First-principles data

Hf3W3Al2C4 (space group P-3m1)
functional: PET-OMat-S (machine-learned potential)
formation enthalpy: -0.46 eV per atom

CdO, two-dimensional crystal
functional: HSE06 hybrid DFT
remark: doubtful: the step to a band edge, which was taken from another method's bands, may not hold here
theoretical smallest direct gap: 2.920 eV

ordered GaP0.5As0.5 (space group P3m1), same cell size and shape as In2PAs
functional: GFN1-xTB (tight binding)
VRH shear modulus G: 26.15 GPa
Hill-averaged Young's modulus: 59.69 GPa
single-crystal elastic constant C11: 65.90 GPa
single-crystal elastic constant C12: 12.23 GPa
single-crystal elastic constant C13: 6.73 GPa
single-crystal elastic constant C33: 66.66 GPa

MoW2Ta (space group F-43m)
functional: PET-OMat-S (machine-learned potential)
K0: 260 GPa

Cd4AlVO8 (space group P2/m)
functional: RPBE
conduction-band effective mass: 0.48 m_0

ordered CdS0.5Te0.25Se0.25 (space group P1)
functional: DFT-LDA
theoretical VBM–CBM gap: 0.40 eV

ZnFeSSe (space group Cm)
functional: vdW-DF-cx
maximum site-projected spin moment: 3.170 μB

YSc2Al2N5 (space group R3m)
functional: r2SCAN meta-GGA
remark: doubtful: it includes the strain energy of another functional's geometry
formation enthalpy: -1.71 eV per atom

ordered TiSi0.5Ge0.5 (space group Pmmm), +2.4% (100) biaxial strain
functional: DFT (PBEsol)
density of states within about 0.2 eV of the Fermi energy: 0.633 states/eV per atom
elastic strain energy: 10.34 meV atom⁻¹
average in-plane stress (σxx + σyy)/2 (tensile > 0): 4.294 GPa

IrWO4 (space group P-421m)
functional: r2SCAN meta-GGA
formation enthalpy: -1.49 eV per atom

Sn2Y3Ca3 (space group Pmmm)
functional: PET-OMat-S (machine-learned potential)
formation enthalpy: -0.37 eV per atom

MoTi2HfN4 (space group P3m1), under 4.5 GPa pressure
functional: SCAN
density of states within about 0.2 eV of the Fermi energy: 0.533 states/eV per atom

Cr3B4 (space group Immm), +3% (100) biaxial strain
functional: DFT (PBEsol)
density of states within about 0.2 eV of the Fermi energy: 0.669 states/eV per atom
elastic strain energy: 27.36 meV atom⁻¹
average in-plane stress (σxx + σyy)/2 (tensile > 0): 18.75 GPa

TiNb2N3 (space group I4/mmm)
functional: r2SCAN meta-GGA
remark: doubtful: it includes the strain energy of another functional's geometry
formation enthalpy: -1.43 eV per atom

MoCrC2 (space group R-3m), under 9 GPa pressure
functional: CHGNet 0.3.0 (machine-learned potential)
V/N: 9.3 Å3/atom

NiAs-type NiS, under uniaxial strain of +2% in the [1-100] direction
functional: r2SCAN meta-GGA
remark: doubtful
⟨vF⟩: 3.350 10⁵ m/s

ordered AlP0.4As0.6 (space group R3m)
functional: optB88-vdW
mh* (harmonic average over directions): 0.318 m_0

Pt7Hf4Ge6 (space group Im-3m)
functional: PET-OMat-S (machine-learned potential)
K0: 159 GPa

In2B4N3P3 (space group Amm2)
functional: PBE+D3(BJ)
remark: doubtful
mh* (harmonic average over directions): 0.370 m_0

VW3S7Se (space group P3m1), -1.2% (0001) biaxial strain
functional: PBE+D3(BJ)
strain along the (0001) plane normal: 0.410 %

GaAlO3 (space group R-3)
functional: HSE06@PBE
theoretical VBM–CBM gap: 5.88 eV
experimental value: GaAlO3 (alloy, R-3c): band gap = 6.45 eV (film, XPS energy-loss onset)

AlMn2B2 MAB phase
functional: MS2
density of states within about 0.2 eV of the Fermi energy: 0.364 states/eV per atom
maximum site-projected spin moment: 0.002 μB
experimental value: ordered moment = 0.71 μB (for Mn, 1.6 K, neutron powder diffraction)

KNbO3 (space group P4mm), +2.4% uniaxial strain along [100]
functional: DFT (PBEsol)
min. optical phonon freq. at Γ (imag. as negative): -258.4 cm-1
ε∞ (isotropic average): 5.979
direction-averaged n(0): 2.445
experimental value: unstrained KNbO3 (Amm2): electronic permittivity = 4.69, refractive index = 2.3

GaInZnTe4 (space group C2)
functional: PET-OMat-S (machine-learned potential)
min. optical phonon freq. at Γ (imag. as negative): 54.25 cm-1

Ga3B3N4As2 (space group P3m1)
functional: rev-vdW-DF2
theoretical VBM–CBM gap: 0.00 eV

HfTiO4 (space group Pmn21), +2.25% biaxial strain in the (001) plane
functional: DFT (PBEsol)
cell parameter a: 3.970 Å
b-axis lattice constant: 6.348 Å
c-axis length: 8.894 Å
mass per unit volume: 4.303 g/cm³
⟨dNN⟩: 1.887 Å
smallest first-neighbour distance of titanium: 1.792 Å
experimental value: unstrained HfTiO4 (Pbcn): density = 7.21 g/cm³

cubic CsPbBr3 (space group Pm-3m), +4.5% shear strain between [110] and [001]
functional: PBEsol+D3(BJ)
remark: doubtful: the result may have an error that comes from the set-up or the analysis
conduction-band effective mass: 0.22 m_0

NbAlO4 (space group P21)
functional: SevenNet-l3i5 (machine-learned potential)
min. optical phonon freq. at Γ (imag. as negative): 122.4 cm-1

Ge2SiN4 (space group Pm), under +1.2% shear between [001] and [010]
functional: DFT (PBEsol)
⟨dNN⟩: 1.786 Å
smallest first-neighbour distance of nitrogen: 1.737 Å
largest N–ligand distance in the first coordination shell: 1.874 Å

B1 ZnO, under +4.5% shear between [110] and [001]
functional: PBE+D3(BJ)
elastic strain energy: 5.190 meV atom⁻¹
tangential stress: 3.751 GPa

RuMgSb2 (space group R3m)
functional: PET-OMat-S (machine-learned potential)
remark: doubtful: it relaxed to a cell whose proportions differ from the given one's by over 8%
V/N: 24.5 Å3/atom

GePb5C5Sn (space group Cm), +3% biaxial strain in the (001) plane
functional: PBE+D3
V/N: 21.7 Å3/atom